Computed values

* β-InSe: hybrid DFT (HSE06) calculated minimum direct energy gap 1.20 eV, calculated SOC-corrected band gap 1.17 eV [experiment: band gap = 1.34 eV (as the energy of the lowest free exciton, at 17 K, by optical absorption, on a single crystal)]
* (NH<sub>4</sub>)<sub>2</sub>Cd<sub>4</sub>ClF<sub>9</sub> [P2<sub>1</sub>/m]: DFT (r2SCAN) calculated energy gap 3.7 eV
* AlNbI<sub>8</sub> [Cmcm]: r2SCAN+rVV10 atomic volume 40 Å³ per atom
* Ag<sub>3</sub>SbSe<sub>2</sub>S<sub>2</sub> [C2]: r2SCAN+rVV10 magnetic moment per atom 0.0 μ_B/atom